{"compound": "ordered Mg0.8Zn0.2O", "space_group": "R-3m", "system": "under biaxial strain of +3% in the (10-10) plane, other dimensions fixed", "method": "GGA-PBE", "nearest-neighbor distance averaged over all atoms [Å]": 2.152, "smallest first-neighbour distance of zinc [Å]": 2.176, "d_max from Zn to its first coordination shell [Å]": 2.219}
{"compound": "cubic silver(I) oxide", "system": "(001) biaxial strain, ε = -1%", "method": "SCAN", "strain-induced change in total energy [meV atom⁻¹]": 0.594, "mean in-plane stress σ_∥ (positive = tensile) [GPa]": -0.475}
{"compound": "ordered Zr0.5Ti0.5Si2", "space_group": "Amm2", "system": "(100) biaxial strain, ε = -1.2%", "method": "LDA", "theoretical energy band gap [eV]": 0.00}
{"compound": "Sn6N", "space_group": "P-31c", "method": "GGA-PBEsol", "remark": "doubtful", "DOS within ~0.4 eV of E_F [states/eV per atom]": 0.534}
{"compound": "Hf2SSe3", "system": "sheet", "method": "GGA-PBEsol", "nearest-neighbor distance averaged over all atoms [Å]": 2.590, "distance between the outermost atomic planes [Å]": 3.182, "unit-cell parameter a [Å]": 3.681, "b-axis length [Å]": 6.372, "mean Hf-site bond distance (CN = 6) [Å]": 2.624}
{"compound": "CoPt2Si6", "space_group": "I4/mmm", "method": "PET-OMat-S (machine-learned potential)", "atomic volume [Å3/atom]": 15.1}
{"compound": "Ba8Sb4OH2", "space_group": "I4/mmm", "method": "GGA-PBEsol", "incompressibility [GPa]": 36}
{"compound": "LaLuCO", "space_group": "R3m", "system": "+1.5% uniaxial strain along [0001]", "method": "GGA-PBEsol", "atomic volume [Å3/atom]": 16.1}
{"compound": "ordered Mg2Hf0.5Ti0.5O4", "space_group": "C2/m", "method": "r²SCAN", "remark": "doubtful", "orientationally averaged effective hole mass (harmonic average) [mₑ]": 1.854}
{"compound": "AuBi3", "space_group": "P4/mmm", "system": "at 4 GPa", "method": "WC", "DOS within ~0.2 eV of E_F [states/eV per atom]": 0.444, "mean Fermi velocity ⟨v_F⟩ [10⁵ m/s]": 11.40}
{"compound": "SrFBr", "space_group": "P6_3/mmc", "method": "GGA-PBE", "atomic volume [Å3/atom]": 23.7}
{"compound": "Y2Sc3N5", "space_group": "I4/mmm", "method": "GGA-PBE", "atomic volume [Å3/atom]": 12.9}
{"compound": "vanadium(V) oxide", "system": "2D sheet, uniaxial ε = +1.2% along the shortest lattice translation", "method": "GGA-PBE", "in-plane lateral strain [%]": -0.944}
{"compound": "ordered MoS1.75Se0.25", "space_group": "Pm", "system": "ε_[010] = +2.25%, uniaxial", "method": "PBE+D3(BJ)", "d_max from Se to its first coordination shell [Å]": 2.530, "average strain perpendicular to the loading direction [%]": -0.423}
{"compound": "ordered Sn0.5Ge0.5STe", "space_group": "Pm", "system": "at 1.5 gigapascals", "method": "rVV10", "DOS within ~0.2 eV of E_F [states/eV per atom]": 0.415}
{"compound": "Fe3AlGe", "space_group": "Pm-3m", "method": "LAK", "remark": "doubtful: it includes the strain energy of another functional's geometry", "enthalpy of formation [eV per atom]": 1.06}
{"compound": "Ba2SeS", "space_group": "P4/mmm", "system": "+3.6% biaxial strain in the (001) plane", "method": "GW (G₀W₀@LDA)", "theoretical smallest direct gap [eV]": 3.177}
{"compound": "Hf3ZrO8", "space_group": "P-42m", "system": "+2% uniaxial strain along [001]", "method": "rSCAN", "theoretical energy band gap [eV]": 5.05}
{"compound": "TiAl3N4", "space_group": "Pm-3m", "system": "at the lattice parameters of TiGa3N4", "method": "SCAN", "DOS within ~0.2 eV of E_F [states/eV per atom]": 0.215, "spin polarisation in the vicinity of the Fermi level [%]": 18.78, "maximum site-projected spin moment [μ_B]": 0.328}
{"compound": "ordered LiTa0.5Nb0.5O3", "space_group": "C2", "system": "ε_[001] = +0.5%, uniaxial", "method": "GGA-PBEsol", "theoretical smallest direct gap [eV]": 3.857}
{"compound": "NaSr2SiI", "space_group": "P4mm", "method": "HSE", "theoretical energy band gap [eV]": 0.28}
{"compound": "ZrGeN2", "space_group": "R-3m", "method": "GGA-PBE", "lowest zone-center optical phonon frequency (negative if imaginary) [cm^-1]": -156.0}
{"compound": "GaAl6P7", "space_group": "Cm", "system": "(010) biaxial strain, ε = -2%", "method": "r²SCAN", "atomic volume [Å3/atom]": 20.0}
{"compound": "ordered PbSe0.5Te0.5", "space_group": "P4mm", "system": "ε_[001] = -1%, uniaxial", "method": "GLLB-SC", "theoretical smallest direct gap [eV]": 0.875, "expt.": "unstrained PbSe0.5Te0.5 (alloy, Fm-3m): band gap = 0.3 eV (300 K, optical gap)"}
{"compound": "CdHfO3", "space_group": "C2/m", "method": "SevenNet-l3i5 (machine-learned potential)", "atomic volume [Å3/atom]": 14.2}
{"compound": "ordered Mg0.125Hg0.375Zn0.5S", "space_group": "Pm", "system": "ε_[100] = +2.25%, uniaxial", "method": "GGA-PBEsol", "atomic volume [Å3/atom]": 22.0}
{"compound": "Hf5ZrN6", "space_group": "P-62m", "system": "ε_[0001] = +1.5%, uniaxial", "method": "CHGNet 0.3.0 (machine-learned potential)", "atomic volume [Å3/atom]": 11.8}
{"compound": "Ca2WTeO8", "space_group": "I-4", "system": "(100) biaxial strain, ε = -1%", "method": "GGA-PBEsol", "theoretical energy band gap [eV]": 2.70}
{"compound": "RuCu2Al6", "space_group": "I4/mmm", "system": "(001) biaxial strain, ε = -1.5%", "method": "PET-OMAD-S (machine-learned potential)", "atomic volume [Å3/atom]": 15.8}
{"compound": "Zr3Si3N8", "space_group": "C2", "method": "GGA-PBE", "conduction-band effective mass [mₑ]": 0.72}
{"compound": "AlB2", "space_group": "P6/mmm", "method": "GGA-PBEsol", "unit-cell parameter a [Å]": 3.001, "unit-cell parameter c [Å]": 3.257, "ρ_calc [g/cm^3]": 3.177, "nearest-neighbor distance averaged over all atoms [Å]": 1.948, "smallest first-neighbour distance of boron [Å]": 1.733, "d_max from B to its first coordination shell [Å]": 1.733, "expt.": "a = 3.009, c = 3.262 Å (AlB2 type), density = 3.19 g/cm³ (hexagonal, X-ray)"}
{"compound": "NaAgIn2S4", "space_group": "C2/m", "method": "MS2", "theoretical smallest direct gap [eV]": 1.473}